Formula; Space group; Functional; Result; measured
Ba3CuPtO6; C2/c; r2SCAN shifted to the HSE06 gap; "real part of the refractive index for E ∥ b at 589 nm 2.10; 589 nm refractive index for polarization 35° off the c-axis 2.11; n(589 nm) at 38° from the a axis 2.26"; -
RbTlBe2F8; C2/m; DFT-r2SCAN; "Be–F nearest-neighbor distance 1.48 Å; Tl–F nearest-neighbor distance 2.16 Å; Rb–F nearest-neighbor distance 2.87 Å"; -
BaCuAl2; R3m; DFT-r2SCAN; g(EF) 0.55 per eV per atom; -
C10H6O2N2F6; P-1; r2SCAN+rVV10; "number of electrons in occupied 2p states per C atom 2.3; C 2p-band center vs. VBM (occupied states) -5.72 eV; number of electrons in occupied 1s states per H atom 0.6; H 1s-band center vs. VBM (occupied states) -6.61 eV; number of electrons in occupied 2p states per O atom 4.6; O 2p-band center vs. VBM (occupied states) -3.71 eV"; -
Mg2Ti5C3; R-3m; DFT-r2SCAN; "unscreened free-carrier plasma energy ħω_p 3.32 eV; smallest principal value of unscreened ħω_p 1.50 eV; energy of the lowest plasmon mode 11.94 eV; absorptance averaged over the solar spectrum in the opaque limit 49 %; visible light transmittance of a 10 nm film 35 %; width of the hyperbolic frequency range 0.00 eV"; -
NbRh3; P63/mmc; DFT-r2SCAN; V/N 14.4 A^3/atom; NbRh3 (Pm-3m): volume 14.43 Å³/atom (diffraction)
KMnF3; I4/mcm; r2SCAN+U; "rigidity modulus 26.3 GPa; modulus of elasticity 69.5 GPa; Poisson ratio 0.32; calculated density 3.42 g/cm³; bulk modulus −V(∂P/∂V) 64.0 GPa; universal elastic anisotropy (AU) 0.45"; "KMnF3 (Pm-3m): bulk modulus 64.9 GPa (adiabatic); KMnF3 (cubic perovskite, Pm-3m): Poisson's ratio 0.294 (298 K, Hill average of single-crystal elastic constants, ultrasonic pulse); KMnF3 (perovskite, Pm-3m): shear modulus 30.96 GPa (single crystal, 298 K, Hill average of single-crystal constants, ultrasonic pulse), density 3.395 g/cm³ (pycnometry)"
Ba2YScTe5; Cmc21; r2SCAN+rVV10; "Te 5s-band center vs. VBM (occupied states) -10.24 eV; number of electrons in occupied 5p states per Te atom 5.0; Te 5p-band center vs. VBM (occupied states) -1.86 eV"; -
Zr3NiIr2Ga2Al; Amm2; DFT-r2SCAN; N(EF) with SOC 0.42 per eV per atom; -
Pd5Pt4Au; P4/mmm; DFT-r2SCAN; "lightness in the CIE L*a*b* color space 88; a* (CIELAB colour) 1; color parameter b* 4; CIELAB chroma C* 4"; -
PbMnNpO5; P-1; r2SCAN+U; saturation magnetization 0.56 T; -
Mg4RhBi; C2/c; DFT-r2SCAN; "Mg–Rh nearest-neighbor distance 2.61 Å; Mg–Bi nearest-neighbor distance 3.01 Å"; -
ScRh6Ge4; P-6m2; DFT-r2SCAN; "C11 299 GPa; C12 146 GPa; C13 164 GPa; C33 265 GPa; C44 88.6 GPa"; -
Bi2MgZrO6; R3; r2SCAN shifted to the HSE06 gap + SOC; "static refractive index n(0) 2.31; electronic part of the relative permittivity (εel) 5.32; index of refraction at 589 nm 2.41; long-wavelength Δn 0.065; optical birefringence at 589 nm 0.085; Vd 17"; -
NaBa3Eu3Si6O20; Ama2; r2SCAN shifted to the HSE06 gap; "refractive index at 589 nm for light polarized along a 1.66; real part of the refractive index for E ∥ b at 589 nm 1.66; RI at 589 nm (along c) 1.67"; -
SmScGe; I4/mmm; DFT-r2SCAN; "Ge NQCC (absolute value) 4.12 MHz; highest ν_NQR(Ge) 0.687 MHz"; -